First-principles data

Task: estimate the rev-vdW-DF2 result for ZrTe (space group I41md).
Answer: atomic volume 24.0 Å^3/atom
When ZrTe (P-6m2) is measured, the volume is 23.63 Å³/atom (diffraction).

Task: estimate the HISS result for BaIr2Co (space group R3m) (remark: doubtful).
Answer: atomic volume 23.2 Å^3/atom

Q: What does EV93 give for Sc6AlN7 (space group R-3)?
A: The harmonic average of the effective mass of holes over crystal directions is 0.385 m₀.

Q: What does GGA-PBEsol give for Zr3ScIn2Al2 (space group I4mm)?
A: The polycrystalline longitudinal sound velocity is 5.239 km s⁻¹, the vt (polycrystal) is 2.943 km s⁻¹ and the Debye temperature from elastic constants is 359.2 K.

Task: estimate the TM result for ordered Cd0.75Hg0.25F2 (space group Pm).
Answer: HgF2–CdF2 mixing energy (Pnma endmembers as reference) 1.532 meV/atom

Task: estimate the PET-OMat-S (machine-learned potential) result for Na2Ga2OSe3 (space group C2) (+1% uniaxial strain along [010]).
Answer: strain-induced change in total energy 0.266 meV/atom and stress along the uniaxial loading direction (positive for tension) 0.369 GPa

Q: What does PET-OMAD-S (machine-learned potential) give for brownmillerite Sr2In2O5 (space group Ima2) (-1% uniaxial strain along [001])?
A: The atomic volume is 15.4 Å^3/atom.
When unstrained Sr2In2O5 (Ima2) is measured, the volume is 15.46 Å³/atom (diffraction).

Task: estimate the r²SCAN result for Ti2Se (space group P63/mmc).
Answer: atomic volume 17.5 Å^3/atom
Experimentally, Ti2Se (Pnnm) has a volume of 16.46 Å³/atom (diffraction).

Q: What does M08-SO give for Li2InGaSeTe3 (space group P1) (at 6 GPa)?
A: The calculated minimum direct band gap is 2.996 eV.

Task: estimate the GGA-PBEsol result for HfTi3Rh4As4 (space group P-43m).
Answer: harmonic average of the effective mass of holes over crystal directions 0.511 m₀, polycrystalline shear modulus in the Voigt-Reuss-Hill approximation 60.33 GPa, polycrystalline Young's modulus (Hill) 161.9 GPa, highest phonon frequency at q = 0 for the cell used in the calculation 280.2 cm^-1, TiRhAs–HfRhAs mixing energy (F-43m endmembers as reference) 7.133 meV/atom and νH 0.342

Task: estimate the mBEEF result for Fe2CrCSn (space group P4/mmm) (+1.5% uniaxial strain along [001]).
Answer: total magnetic moment per atom 1.33 μ_B/atom

Q: What does r²SCAN give for SrClBr (space group R-3m)?
A: The atomic volume is 31.3 Å^3/atom.

Q: What does LDA give for Al4TiSnO10 (space group Amm2) (remark: doubtful: it includes the strain energy of another functional's geometry)?
A: The E_form is -3.15 eV atom⁻¹.

Task: estimate the vdW-DF3-opt2 result for Ti4Ni4In2BiSb (space group I-4) (remark: doubtful).
Answer: electron effective mass 0.74 m₀

Task: estimate the GGA-PBEsol result for Ag2In (space group Cmcm) (remark: doubtful: the k-mesh, or the interpolation on it, may be too coarse).
Answer: lowest Γ-point phonon frequency excluding acoustic modes (imaginary reported as negative) 65.55 cm^-1

Task: estimate the r²SCAN result for GePb2Si2C4Sn (space group P1).
Answer: electron effective mass 0.10 m₀

Task: estimate the GGA-PBEsol result for Sr3InO (space group Pm-3m) (remark: without LO-TO splitting).
Answer: ω_max(Γ) 220 cm^-1

Task: estimate the MS1 result for Ba2GaTaO6 (space group Fm-3m).
Answer: atomic volume 13.2 Å^3/atom

Task: estimate the HSE result for stannite-type Cu2HgSnS4 (-0.8% uniaxial strain along [100]).
Answer: calculated E_gap 0.82 eV
When unstrained Cu2HgSnS4 (I-42m) is measured, the band gap is 0.83 eV (powder, UV/Vis/NIR diffuse reflectance).

Q: What does r²SCAN give for Sc6SiGeC2 (space group Fm-3m) (+0.8% biaxial strain in the (001) plane) (remark: without LO-TO splitting)?
A: The ω_max(Γ) is 594 cm^-1.

Task: estimate the BLYP result for BaPdO3 (space group P6_3mc) (-2.4% uniaxial strain along [11-20]).
Answer: strain-induced change in total energy 2.802 meV/atom and stress along the uniaxial loading direction (positive for tension) -2.300 GPa

Task: estimate the GGA-PBEsol result for tetragonal CsAgCl2.
Answer: E_form -1.26 eV atom⁻¹

Task: estimate the r²SCAN result for Ca6Te2S3Se (space group C2) (on the lattice of Sr6Te2S3Se) (remark: without LO-TO splitting).
Answer: ω_max(Γ) 220 cm^-1

Q: What does MACE-MPA-0 (machine-learned potential) give for ordered Eu5Mg0.5Cd0.5 (space group I4/mmm) (remark: without LO-TO splitting)?
A: The ω_max(Γ) is 162 cm^-1.

Q: What does r²SCAN give for C2Si3 (space group Cm)?
A: The E_form is 0.54 eV atom⁻¹.

Q: What does HISS give for Zr2Mo2C3 (space group R-3m)?
A: The calculated E_gap is 0.00 eV.

Q: What does PET-MAD-S 1.6 (machine-learned potential) give for alpha-ThSi2-type lanthanum digermanide (space group I4_1/amd) (+1% uniaxial strain along [001]) (remark: without LO-TO splitting)?
A: The ω_max(Γ) is 199 cm^-1.

Task: estimate the MACE-MPA-0 (machine-learned potential) result for α-Sr2VO4 (space group I4/mmm) (+0.8% biaxial strain in the (100) plane).
Answer: lowest Γ-point phonon frequency excluding acoustic modes (imaginary reported as negative) 92.69 cm^-1

Task: estimate the HSE result for Be2HgZn3Te6 (space group P3m1).
Answer: calculated minimum direct band gap 1.529 eV and harmonic average of the effective mass of holes over crystal directions 0.322 m₀

Task: estimate the rVV10 result for Ru4S3OCl4 (space group P3m1).
Answer: bulk modulus 47 GPa

Q: What does r²SCAN give for CdGeBi2 (space group I-42d)?
A: The atomic volume is 34.8 Å^3/atom.

Q: What does SCAN give for zinc silicon arsenide (ZnSiAs2) (space group R3m) (+2% biaxial strain in the (11-20) plane)?
A: The DOS near EF (about ±0.2 eV) is 0.120 states/eV per atom.